Task: estimate the LDA (VWN) result for MgLuPd4In2 in R-3m (+0.75% [0001] uniaxial strain).
Answer: calculated band gap Eg 0.00 eV

Q: What does PBEsol give for SrCaMg2Cu4 in P4/mmm (+2% uniaxial strain along [100], other dimensions held)?
A: The calculated band gap Eg is 0.00 eV.

In the lab, BiFeO3 (rhombohedrally distorted perovskite, R3c) shows an ordered moment of 4.11 μB (single crystal, for Fe).
Task: estimate the MS-B86bl result for BiFeO3 (bismuth iron oxide) in R3m.
Answer: highest spin magnetic moment among all atomic sites 4.138 μ_B

Task: estimate the EAM (force field) result for AlCu5 in P2/m (remark: doubtful: it relaxed to a cell whose proportions differ from the given one's by over 8%; without LO-TO splitting).
Answer: highest optical phonon frequency at Γ 316 cm-1